* HfTe in I41md, no. 109: r2SCAN meta-GGA crystallographic density Dx 10.81 g/cm³, mean NN distance 2.891 Å, a-axis lattice constant 3.789 Å, length of lattice vector c 13.10 Å, Te-site bond length averaged over the 6 nearest neighbours 2.892 Å
* AlBN2 in Pmc21, no. 26, +0.5% equibiaxial strain in (001): HSE06 hybrid DFT calculated minimum direct band gap 6.010 eV
* GaBiS4 in Cmmm, no. 65: HSE06 hybrid DFT mean atomic volume 22.9 Å³ per atom
* Sr2YS3 in P-3m1, no. 164, fixed Ca2YS3 cell: TPSS density of states within about 0.2 eV of the Fermi energy 0.212 states/eV per atom
* Sr2FeAuP2 in P-6m2: HSE06 hybrid DFT (remark: not the ground state; doubtful) formation enthalpy -0.78 eV per atom
* YRu2In2C in P4/mmm: r2SCAN meta-GGA crystallographic density Dx 8.370 g/cm³, mean NN distance 2.445 Å, a-axis lattice constant 4.139 Å, length of lattice vector c 6.168 Å, In-site bond length averaged over the 5 nearest neighbours 2.698 Å
* Hf2SnSSe5 in P3m1, no. 156: HSE06+D3(BJ) mean atomic volume 23.7 Å³ per atom
* GeSiN2O in Cm, no. 8, +1% equibiaxial strain in (001): HSE06+BSE exciton binding energy (lowest direct state) 0.512 eV, photon energy of the first optically allowed exciton resonance 4.884 eV, refractive index at 589 nm including excitonic effects 1.999
* 2H-carborundum, +2.25% shear deformation between [11-20] and [1-100]: GGA-PBEsol lowest optical phonon frequency at Γ (imaginary shown as negative) 251.4 cm-1, direction-averaged optical dielectric constant 7.151, polarization-averaged long-wavelength refractive index 2.674 [expt.: unstrained SiC (2H, P63mc): refractive index 2.6686 (at 500 nm); unstrained SiC (P63mc): electronic permittivity 6.84 (along c, long-wavelength limit of Cauchy fit to measured indices)]
* NaLi3Se2 in P-4m2, no. 115: PBEsol+D3 (remark: without LO-TO splitting) highest phonon wavenumber at q = 0 (without LO–TO splitting) 436 cm-1
* YPd6Si in P4/mmm, no. 123: GGA-PBEsol second-order elastic constant C33 225.6 GPa, second-order elastic constant C44 78.10 GPa, Poisson's ratio νH in the Hill approximation 0.370
* W2RuPt in Cmmm, no. 65: SOGGA11 density of states within about 0.2 eV of the Fermi energy 0.577 states/eV per atom, average electron speed at the Fermi level 5.369 10⁵ m/s
* Mo3TeS2Se3 in Cm: GFN1-xTB (tight binding) (remark: doubtful: it relaxed to a cell whose proportions differ from the given one's by over 8%) hole conductivity effective mass (directional harmonic mean) 1.118 m_e, modulus of rigidity (Hill average) 37.55 GPa, Hill-averaged Young's modulus 92.67 GPa, max. Γ phonon freq. (computed cell) 356.9 cm-1, Poisson's ratio νH in the Hill approximation 0.234
* Zr2WMo in P4mm: r2SCAN meta-GGA crystallographic density Dx 10.08 g/cm³, mean NN distance 2.811 Å, a-axis lattice constant 3.223 Å, length of lattice vector c 7.328 Å, Zr-site bond length averaged over the 13 nearest neighbours 3.123 Å
* SrAl in P63/mmc, no. 194: r2SCAN meta-GGA mean atomic volume 37.2 Å³ per atom
* ZnInAlSe3S in P1, no. 1: HSE06 hybrid DFT crystallographic density Dx 4.441 g/cm³, mean NN distance 2.368 Å, a-axis lattice constant 5.727 Å, length of lattice vector b 5.732 Å, length of lattice vector c 6.743 Å, average distance between S and its 3 nearest neighbours 2.374 Å
* Sr2ZrTiO6 in C2/m, no. 12: r2SCAN+D3(BJ)-ATM formation enthalpy -3.56 eV per atom
* Sn2GeSiO8 in Cmmm: DD-RSH-CAM+SOC calculated bandgap 5.05 eV
* AgCu5 in P4/mmm, no. 123, at p = 20 GPa: DFT-LDA density of states within about 0.2 eV of the Fermi energy 0.279 states/eV per atom
* Ta2Co in I4/mcm, no. 140: r2SCAN-L density of states within about 0.2 eV of the Fermi energy 0.872 states/eV per atom
* beta-Ga2O3 in C2/m, -2.4% uniaxial strain along [100]: GGA-PBEsol mean atomic volume 10.5 Å³ per atom [expt.: unstrained Ga2O3 (C2/m): volume 10.44 Å³/atom (273 K, diffraction)]
* Ba2CaWO6 (barium calcium tungsten oxide) in I4/m, no. 87: GGA-PBEsol formation enthalpy -2.93 eV per atom
* Pt2IrZn in Cmmm: PET-OMat-S (machine-learned potential) lowest optical phonon frequency at Γ (imaginary shown as negative) 51.18 cm-1
* Rb2InLaS4 in P2/m: GGA-PBEsol CBM effective mass 0.24 m_e
* Mg3CdTe2S2 in Cmm2, no. 35: WC hole conductivity effective mass (directional harmonic mean) 0.475 m_e
* PdSn2 in Fm-3m, no. 225, uniaxial strain ε = -1.5% along [001]: GGA-PBEsol mean atomic volume 22.2 Å³ per atom [expt.: unstrained PdSn2 (I41/acd): volume 21.37 Å³/atom (diffraction)]
* 1T-hafnium(IV) selenide: HSE06+D3(BJ) mean atomic volume 23.4 Å³ per atom
* TiIr3 in Pm-3m, no. 221, fixed TiNi3 cell: TPSS density of states within about 0.2 eV of the Fermi energy 0.461 states/eV per atom, average electron speed at the Fermi level 6.637 10⁵ m/s
* NbNiPt in C2/c, +4.5% biaxial strain in the (001) plane, other dimensions held: HSEsol density of states within about 0.2 eV of the Fermi energy 0.543 states/eV per atom, strain energy per atom 95.22 meV/atom, mean in-plane stress σ∥ (positive = tensile) 21.37 GPa
* FeCoNi2 in P4/mmm, no. 123: PBEsol+DMFT maximum PM-phase persistent d-shell moment 2.375 μB, max. d-shell μ_inst 2.660 μB
* Cd4Zn3S6Se in R3m, -1% biaxial strain in the (0001) plane: SevenNet-l3i5 (machine-learned potential) strain energy per atom 1.419 meV/atom, mean in-plane stress σ∥ (positive = tensile) -0.957 GPa
* Mg2CdZn2S5 in I-4m2, no. 119, -1.5% equibiaxial strain in (001): DD-RSH-CAM calculated bandgap 4.12 eV